Simulation summary

FeAl in Pm3̄m, +0.8% biaxial strain in the (111) plane by HSE06 -> density of states within about 0.2 eV of the Fermi level 0.343 states/eV per atom, spin polarisation near the Fermi level -44.50 %, largest spin moment on one atom 2.529 μB [measured: unstrained FeAl (Pm-3m): ordered moment = 0 μB (for Fe)]
NiCuZn₂Se₄ in I4̄2m by r2SCAN -> formation energy -0.46 eV per atom